Simulation summary

Within PET-MAD-S 1.6 (machine-learned potential), orthorhombic Mg2Pb3S4Se (Imm2, orthorhombic) (+1% (001) biaxial strain) is found to have an energy relative to the unstrained cell of 1.466 meV/atom and a mean in-plane stress, positive in tension of 0.975 GPa.

trigonal GeSi5 (P3m1, trigonal) was studied in DFT-LDA, where its calculated band gap equals 0.4 eV.

Within DFT-LDA, naquite (iron monosilicide) (+1.6% (001) biaxial strain) is found to have a volume of 11 Å³/atom.

Within GFN1-xTB (tight binding), β-silicon nitride (P63/m, hexagonal) (sheared by +0.75% between the [11-20] and [1-100] axes) is found to have a hole mass (harmonic mean over directions) of 1.702 m_e, an energy relative to the unstrained cell of 0.160 meV/atom and a shear stress of 0.604 GPa.

trigonal ordered PtS0.25Se1.75 (P3m1, trigonal) was studied in GGA-PBEsol (remark: doubtful: it includes the strain energy of another functional's geometry), where its energy of formation equals -0.4 eV/atom.

Within r²SCAN, LuBa2Cu3O6 (P4/mmm) (-0.8% biaxial strain in the (001) plane) is found to have a lattice constant a of 3.792 Å, a lattice constant c of 12.01 Å, a density of 7.079 g/cm³, a mean distance to the nearest neighbour of 2.054 Å, a shortest distance from Ba to its first shell of neighbours of 2.738 Å and a longest distance from Ba to its first shell of neighbours of 2.947 Å. Experiment gives unstrained LuBa2Cu3O6 (P4/mmm) a = 3.84, c = 11.841 Å (diffraction).

orthorhombic HfZr2Ni3Al3 (Amm2, orthorhombic) was studied in GGA-PBEsol, where its lattice constant a equals 3.441 Å, its lattice constant b equals 11.81 Å, its lattice constant c equals 6.848 Å, its density equals 7.377 g/cm³, its mean distance to the nearest neighbour equals 2.550 Å and its shortest distance from Al to its first shell of neighbours equals 2.417 Å.

corundum-type Mg4Ta2O9 (P-3c1, trigonal) (+1.2% (11-20) biaxial strain) was studied in MACE-MPA-0 (machine-learned potential), where its volume equals 11 Å³/atom. Experimentally, unstrained Mg4Ta2O9 (P-3c1) has a volume of 10.82 Å³/atom (diffraction).

Within rVV10, monoclinic ordered W0.75Mo0.25Se1.75Te0.25 (Cm, monoclinic) is found to have a hole mass (harmonic mean over directions) of 0.991 m_e.

orthorhombic DyFePb (Pnma, orthorhombic) was studied in GGA-PBE, where its energy of formation equals -0.1 eV/atom.

Cr4MoCAs4 (P3m1) (on the lattice of W4MoCAs4) was studied in GGA-PBEsol, where its mean distance to the nearest neighbour equals 2.401 Å and its mean distance from the Cr site to its first shell of neighbours equals 2.500 Å.

Within PET-MAD-S 1.6 (machine-learned potential), PF4Br (P4/nmm) is found to have an elastic constant C44 of 4.73 GPa.

FeGeSi (Cmmm) (-3% biaxial strain in the (001) plane, other dimensions held) was studied in PET-OMat-S (machine-learned potential), where its energy relative to the unstrained cell equals 30.67 meV/atom and its mean in-plane stress, positive in tension equals -13.14 GPa.

Within RPBE, tetragonal Sr2TiNbO6 (P4/mmm, tetragonal) is found to have a volume of 13 Å³/atom.

monoclinic ordered Si0.5Ge0.5 (Cm, monoclinic) (+2.4% (001) biaxial strain) was studied in PBE0@PBE, where its calculated band gap equals 1.3 eV. When Si0.5Ge0.5 (alloy, amorphous) is measured, the optical gap is 1.43 eV (film, hydrogenated a-Si,Ge:H, about 50 at.% Ge, magnetron sputtered, Tauc plot).

rhombohedral ordered Sn0.25Si0.75O2 (R3m, rhombohedral) (under an applied pressure of 2.5 GPa) was studied in GGA-PBE, where its calculated smallest direct gap equals 3.398 eV.

Within PET-MAD-S 1.6 (machine-learned potential), tetragonal ordered In0.5Al0.5Sb (P-4m2, tetragonal) (-2.25% (001) biaxial strain) is found to have a lowest optical phonon at the zone centre (negative if imaginary) of 45.33 cm⁻¹.

AgCu2Sn (P3m1) was studied in MACE-MPA-0 (machine-learned potential), where its shear modulus (Hill average) equals 12.24 GPa, its Young's modulus (Hill average) equals 34.71 GPa, its elastic constant C11 equals 80.64 GPa, its elastic constant C12 equals 62.32 GPa, its elastic constant C13 equals 62.91 GPa and its elastic constant C33 equals 101.8 GPa.

Within GGA-PBE, cubic V6AlSb (Pm-3, cubic) (in the V6AlAs lattice) is found to have a net moment of 0.1 μB/atom.

body-centered cubic tantalum was studied in WC, where its volume equals 18 Å³/atom. Experiment gives it a volume of 18.06 Å³/atom (diffraction).

monoclinic NaLi2VF6 (P21/c, monoclinic) was studied in PBE+U, where its volume equals 12 Å³/atom.

monoclinic ordered In0.75Ga0.25Te (Pm, monoclinic) was studied in PET-MAD-S 1.6+D3(BJ) (machine-learned potential), where its bulk modulus equals 26 GPa.

monoclinic InAl2N3 (Cc, monoclinic) ((001) biaxial strain, ε_∥ = -2.25%, ε_⊥ = 0) was studied in GGA-PBE (remark: doubtful), where its hole mass (harmonic mean over directions) equals 0.818 m_e.

Within GGA-PBEsol, cubic V6FeNi (Pm-3, cubic) is found to have a lattice constant a of 4.597 Å, a density of 7.183 g/cm³ and a mean distance to the nearest neighbour of 2.350 Å.

Within DFT-LDA, hexagonal boron nitride (P-6m2, hexagonal) is found to have a bulk modulus of 155 GPa. Measurements on BN (cubic, F-43m) find a bulk modulus of 400 GPa.

tetragonal Ti2AgIn (P4mm, tetragonal) (-1% [100] uniaxial strain) was studied in DFT-LDA, where its lattice constant c equals 6.270 Å, its density equals 7.730 g/cm³, its mean distance to the nearest neighbour equals 2.782 Å, its shortest distance from Ti to its first shell of neighbours equals 2.729 Å and its mean transverse strain equals 0.705 %.

rhombohedral LuFeAl2O6 (R32, rhombohedral) was studied in GGA-PBE (remark: not the ground state), where its density equals 6.454 g/cm³, its mean distance to the nearest neighbour equals 1.928 Å, its lattice constant a equals 5.160 Å, its lattice constant c equals 12.75 Å and its mean distance from the Fe site to its 3 nearest neighbours equals 1.970 Å.

Within HSE, a sheet of CuSe (on the lattice of FeSe) is found to have a calculated band gap of 0.0 eV.

Within GGA-PBE, rutile magnesium fluoride ((001) biaxial strain, ε_∥ = +1.6%, ε_⊥ = 0) is found to have a lowest optical phonon at the zone centre (negative if imaginary) of 103.9 cm⁻¹ and a mean electronic relative permittivity of 1.965. Experiment gives unstrained MgF2 (rutile, P42/mnm) an electronic permittivity of 1.9.

trigonal Mo3IrCuAl3 (P3m1, trigonal) (+2% (0001) biaxial strain) was studied in PET-MAD-S 1.6 (machine-learned potential), where its volume equals 16 Å³/atom.

LaZr3Si4 (Pm) was studied in PET-MAD-S 1.6 (machine-learned potential), where its lowest optical phonon at the zone centre (negative if imaginary) equals 120.9 cm⁻¹.

Within GGA-PBEsol, orthorhombic Ru4CoNiAl6 (Cmmm, orthorhombic) is found to have a calculated band gap of 0.0 eV.